Computed values

| compound | symmetry | system | method | remark | result | measured |
|---|---|---|---|---|---|---|
| Zr3Ge3N8 | R-3m | - | DFT-PBE | - | average ε∞ 9.275 | - |
| MnFe | P4/mmm | (101) surface, 11.9 Å film | MEAM (force field) | - | E_surf 1.65 J/m2 | - |
| Si2GeO6 | C222 | - | DFT-PBEsol | doubtful: the cell and its end members may not have kept one structure | E_mix (ref. SiO2 and GeO2, both P6422) 3.100 meV atom⁻¹ | - |
| La2YLuO6 | P3m1 | (11-20) surface, 7.6 Å film | DFT-PBE | - | EA 1.39 eV | - |
| Cd3SeTe2 | C2 | - | DFT-r2SCAN | doubtful: the average over energy may be far from the value at the Fermi level itself, and can even change the other way | density of states within about 0.4 eV of the Fermi energy 0.004 states/eV per atom | - |
| YAlIn2 | P4/mmm | - | DFT-PBE | - | bulk modulus B 59 GPa | - |
| antiperovskite Ca3PbO | Pm-3m | N substituting for O, 1 in 7 | DFT-PBEsol | - | substitutional energy 3.56 eV | - |
| AuIn4(110) surface | Ccce | 5.6 Å thick film | DFT-PBEsol | - | E_surf 0.56 J/m2 | - |
| scandium orthoaluminate | R-3 | - | SevenNet-l3i5 (machine-learned potential) | - | volume 10.3 Å³ per atom | ScAlO3 (Pnma): volume = 9.30 Å³/atom (293 K, diffraction) |
| NiPt3Si4 | I4mm | Va_Si× (next to 1 Ni and 5 Pt), 32-atom host supercell | DFT-PBE | - | average outward relaxation of the first-neighbor shell around the defect 0.029 Å; maximum host-atom displacement 0.120 Å | - |
| ordered W0.75Mo0.25Si2 | C2/m | H_i×, 36-atom cell, μi = μi(pure element) | PET-MAD-S 1.6 (machine-learned potential) | - | formation energy E_f 1.38 eV | - |
| L11 PtCu(11-20) surface | - | 9.6 Å thick film | MEAM (force field) | - | E_surf 1.95 J/m2 | - |
| Sn2Ge2Se7O | - | freestanding sheet | PET-MAD-S 1.6 (machine-learned potential) | doubtful: the cell and its end members may not have kept one structure | mixing enthalpy ΔH_mix with respect to SnGeO4 and SnGeSe4 in the same 2D structure 76.77 meV atom⁻¹ | - |
| SnPb3Se2Te2(100) surface | C2/m | 21.6 Å thick film | vdW-DF-C09 | - | EA 3.60 eV | - |
| B20 manganese silicide(001) surface | P2_13 | 8.9 Å thick film | DFT-PBE | - | magnetic moment 0.76 Bohr magnetons per atom | - |
| zinc-blende GaAs | F-43m | (110) surface, 14.1 Å film | RPBE | doubtful: it includes the strain energy of another functional's geometry | E_surf 0.45 J/m2 | surface energy = 0.86 J/m² (zinc-blende, (110) face) |
| Sc4Y2O9 | R3 | N_O (site 3 of 5), 5.56% N doping | PBE0 | - | calculated HOMO-LUMO gap 3.462 eV; M_tot per cell 1 Bohr magnetons; highest spin moment of any atom 0.665 Bohr magnetons | - |
| rock-salt lead monotelluride | - | Va_Pb×, 32-atom host supercell | DFT-PBEsol | doubtful: the moment doesn't fit the electron count, so bands are partly filled on this k-mesh | M_tot per cell 0.957 Bohr magnetons; highest spin moment of any atom 0.052 Bohr magnetons | - |
| SrAg2(110) surface | Imma | 4.1 Å thick film | DFT-PBE | - | E_surf 0.68 J/m2 | - |
| TiNbCN | R3m | (11-20) surface, 9.2 Å film | DFT-PBEsol | - | E_surf 3.09 J/m2 | - |
| MgSn2Br6 | P-31m | - | MACE-MPA-0 (machine-learned potential) | - | bulk modulus B 28 GPa | - |
| SrCaTiRuO6 | Pmmm | - | DFT-PBEsol | doubtful: the cell and its end members may not have kept one structure | E_mix (ref. Sr2TiRuO6 and Ca2TiRuO6, both P4/mmm) 0.501 meV atom⁻¹ | - |
| ordered TiCl1.5Br1.5 | Pm | - | HSEsol | - | magnetic moment 0.00 Bohr magnetons per atom | - |
| FeB-type zirconium monogermanide(100) surface | - | 7.0 Å thick film | DFT-PBEsol | - | average nearest-neighbor distance 2.635 Å; separation of the film's two opposite outermost atomic planes 5.284 Å; shortest interatomic distance d_min 2.591 Å | - |
| Ge3Si3N8 | R3 | neutral Si vacancy, 28-atom cell | DFT-PBEsol | - | average outward relaxation of the first-neighbor shell around the defect 0.143 Å; maximum host-atom displacement 0.282 Å | - |
| Nb2CN(010) surface | Pmmn | 6.6 Å thick film | r2SCAN+rVV10 | doubtful: it includes the strain energy of another functional's geometry | E_surf 1.78 J/m2 | - |
| W2SSe3 | P3m1 | Mo substituting for W (next to 3 S and 3 Se), 1 in 8 | PBE+D3(BJ) | - | calculated maximum bandgap in the neighbourhood of the Fermi energy 0.771 eV; calculated HOMO-LUMO gap 0.771 eV | - |
| ordered Ge0.5Si2.5N4 | I-4 | Va_N× (next to 1 Ge and 2 Si), 28-atom host supercell | DFT-PBE | - | M_tot per cell 0.999 Bohr magnetons; highest spin moment of any atom 0.162 Bohr magnetons | - |
| PbSn2SSe2 | P-3m1 | (10-10) surface, 10.9 Å film | DFT-PBEsol | - | calculated band gap 0.21 eV | - |
| ordered AlAs0.25P0.75 | P-43m | - | WC | - | hole eff. mass (directional harmonic avg.) 0.305 m0 | - |
| B2 CoFe(110) surface | - | 9.9 Å thick film | DFT-PBEsol | - | density of states within about 0.2 eV of the Fermi energy 0.657 states/eV per atom; degree of spin polarisation around EF -48.56 %; highest spin moment of any atom 2.832 Bohr magnetons | - |
| Cs2KRbS6 | Cm | - | DFT-PBE | - | E_mix (ref. CsRbS3 and CsKS3, both Cmc21) 0.850 meV atom⁻¹ | - |